{"compound": "CaMn2SnO6", "space_group": "R3, no. 146", "method": "HSE", "largest atomic magnetic moment [μ_B]": 4.13, "saturation magnetization [T]": 0.00, "min(E_non-FM) − E_FM [meV per magnetic atom]": -3}
{"compound": "iridium monoboride", "space_group": "P-6m2, no. 187", "method": "r²SCAN", "atomic volume [Å³ per atom]": 10.8}
{"compound": "Sr2Nb5O9", "space_group": "P4/mmm, no. 123", "system": "(100) slab", "method": "r²SCAN", "surface formation energy [J/m²]": 1.33}
{"compound": "Ta5Mo6Fe", "space_group": "Immm", "system": "(100) surface", "method": "r²SCAN", "surface formation energy [J/m²]": 2.83}
{"compound": "LaCr4Al8", "space_group": "I4/mmm", "method": "r²SCAN", "enthalpy of formation [eV per atom]": -0.29}
{"compound": "sanmartinite (zinc tungsten oxide)", "method": "r²SCAN", "bulk elastic modulus [GPa]": 161, "experiment": "bulk modulus 145 GPa (wolframite, powder, high-pressure x-ray diffraction)"}
{"compound": "BiFeO", "space_group": "C2/m", "method": "r²SCAN", "atomic volume [Å³ per atom]": 18.1}
{"compound": "MgCuAs", "space_group": "P4/nmm, no. 129", "method": "r²SCAN", "enthalpy of formation [eV per atom]": -0.43}
{"compound": "Na6OTe2", "space_group": "P-3m1, no. 164", "method": "r2SCAN+rVV10", "shear modulus of elasticity [GPa]": 18, "Young's modulus E [GPa]": 45}
{"compound": "dimanganese arsenide", "space_group": "P4/nmm, no. 129", "method": "r²SCAN", "enthalpy of formation [eV per atom]": -0.36}
{"compound": "BiInS2", "space_group": "Cmcm", "system": "(150) surface", "method": "r²SCAN", "surface formation energy [J/m²]": 0.16}
{"compound": "copper(II) hexafluoroantimonate", "space_group": "P-1, no. 2", "method": "r2SCAN+rVV10", "remark": "the magnetic order is undecided", "largest atomic magnetic moment [μ_B]": 0.80, "saturation magnetization [T]": 0.06, "min(E_non-FM) − E_FM [meV per magnetic atom]": 0.0}